Computed values

Within revPBE, RbCsCuBr4 in I-4m2 (remark: doubtful: the run may have ended in a false, metastable or unconverged electronic or spin state) is found to have a calculated band gap E_g of 0.0 eV.

Within GW (G0W0 from PBE), ordered MgS0.5Se0.5 in P4/mmm (+0.75% strain applied along the [110] axis) is found to have a calculated band gap E_g of 3.4 eV.

zinc-blende BP was studied in DFT (LDA), where its mean atomic volume equals 11 Å3/atom. When it is measured, the volume is 11.77 Å³/atom (diffraction).

FeSb3 skutterudite (-2.4% strain applied along the [111] axis) was studied in MACE-MPA-0 (machine-learned potential), where its elastic strain energy equals 4.073 meV atom⁻¹ and its uniaxial normal stress (compression negative) equals -2.169 GPa.

Within LAK, LaLu2ScO6 in P3m1 is found to have a calculated band gap E_g of 4.1 eV.

B2SbN in P-4m2 was studied in DFT-PBEsol, where its density of states within about 0.2 eV of the Fermi energy equals 0.349 states/eV per atom and its mean Fermi speed equals 6.348 10⁵ m/s.

K2SnCl6 in Fm-3m (+2.4% strain applied along the [110] axis) was studied in GW (G0W0 from PBE), where its calculated direct gap E_g,dir equals 4.664 eV.

Within DFT-PBEsol, WSiC2 in P3m1 (remark: doubtful: the average over energy may be far from the value at the Fermi level itself, and can even change the other way) is found to have a density of states within about 0.2 eV of the Fermi energy of 0.331 states/eV per atom.

Within DFT (LDA), Fe6Ga2C in P4/mmm is found to have a density of states within about 0.2 eV of the Fermi energy of 0.796 states/eV per atom, a spin polarization near the Fermi level of -62.06 % and a highest spin moment of any atom of 2.240 μ_B.

PbSi2 in P3m1 was studied in DFT (r2SCAN), where its formation enthalpy equals 0.3 eV per atom.

Within GFN1-xTB (tight binding), Ga4P3As in Pmm2 (remark: without LO-TO splitting) is found to have a highest optical phonon frequency at Γ of 332 cm⁻¹.

Within PET-MAD-S 1.6+D3(BJ) (machine-learned potential), tetragonal HfO2 (under biaxial strain of -1.5% in the (001) plane, other dimensions fixed) is found to have an elastic strain energy of 10.22 meV atom⁻¹ and a direction-averaged in-plane stress σ_ip (positive for tension) of -10.23 GPa.

Ga3As2Sb in Imm2 (-2% (100) biaxial strain) was studied in DFT-PBEsol, where its calculated band gap E_g equals 0.3 eV.

Within DFT (LDA), ordered W0.5Mo0.5STe in P-6m2 (+1.6% (10-10) biaxial strain) is found to have a mean atomic volume of 21 Å3/atom.

ZrSiC2 in P63mc was studied in DFT (r2SCAN), where its unit-cell edge length a equals 3.307 Å, its unit-cell parameter c equals 11.25 Å, its D_calc equals 4.468 g cm⁻³, its mean nearest-neighbour distance equals 1.974 Å, its smallest first-neighbour distance of carbon equals 1.893 Å and its maximum first-shell bond length around carbon equals 2.118 Å.

Within DFT (LDA), PbNi3SnS2 in R-3m (+2.4% (0001) biaxial strain) is found to have a density of states within about 0.2 eV of the Fermi energy of 0.502 states/eV per atom.

Within DFT-PBEsol, YSc2Ga3N6 in C2 is found to have an electron band mass of 0.46 m_0.

PbTi2SnO6 in Fm-3m was studied in MACE-MPA-0 (machine-learned potential) (remark: without LO-TO splitting), where its highest optical phonon frequency at Γ equals 770 cm⁻¹.

Within DFT-PBE, Ag3Cl2Br in I4/mmm is found to have a bulk elastic modulus of 41 GPa.

Within HSEsol, Sr2OsGaO6 in Fm-3m (remark: not the ground state) is found to have a highest spin moment of any atom of 1.404 μ_B.

Within LAK, ordered Hf0.25Zr0.75N in C2/m (-3% strain applied along the [100] axis) is found to have a density of states within about 0.2 eV of the Fermi energy of 0.300 states/eV per atom.

Within HSE06@PBE, CuPt-ordered In0.5Ga0.5P (at 1 GPa) is found to have a calculated direct gap E_g,dir of 1.528 eV. When In0.5Ga0.5P (CuPt-ordered, R3m) at ambient pressure is measured, the band gap is 1.85 eV (298 K, ordered alloy, smallest gap observed).

Within DFT-PBEsol, Ta2VC3 in C2/m (C2/m ordering) is found to have a mean atomic volume of 10 Å3/atom.

ordered Si0.5Ge0.5 in Pmma (-1% (010) biaxial strain) was studied in Tersoff (force field), where its mean atomic volume equals 21 Å3/atom.

Within revPBE, ordered Zn0.25Cd0.25Hg0.5S0.5Te0.5 in P3m1 is found to have a calculated band gap E_g of 0.0 eV.

D022-TiGa3 in I4/mmm (ε = -3% along [110], all other strain components zero) was studied in DFT-PBE, where its mean nearest-neighbour distance equals 2.608 Å, its smallest first-neighbour distance of titanium equals 2.608 Å and its maximum first-shell bond length around titanium equals 2.892 Å.

AlWN2 in R-3m was studied in PET-MAD-S 1.6 (machine-learned potential), where its shear modulus (VRH average) equals 238.2 GPa, its polycrystalline Young's modulus (Hill) equals 575.8 GPa, its c11 equals 610.9 GPa, its c12 equals 197.5 GPa, its c13 equals 156.8 GPa and its c33 equals 723.2 GPa.

Ge3Si11 in Imm2 (at 1.5 GPa) was studied in r2SCAN+rVV10, where its mean atomic volume equals 20 Å3/atom.

Within PET-OMat-S (machine-learned potential), ordered Hf0.5Ti0.5Si4C5 in Cm is found to have a formation enthalpy of -0.2 eV per atom.

YSi2TaO8 in I-4m2 (-2% uniaxial strain along [100]) was studied in SevenNet-l3i5 (machine-learned potential), where its elastic strain energy equals 5.027 meV atom⁻¹ and its uniaxial normal stress (compression negative) equals -7.274 GPa.

R8 Si in R-3 (-1% (0001) biaxial strain) was studied in DFT (r2SCAN), where its frequency of the lowest Γ-point optical mode (negative values denote imaginary frequencies) equals 147.6 cm⁻¹.

Within MACE-MPA-0 (machine-learned potential), LaFeNi4 in P-6m2 (+2.25% (0001) biaxial strain) is found to have an elastic strain energy of 8.110 meV atom⁻¹ and a direction-averaged in-plane stress σ_ip (positive for tension) of 3.719 GPa.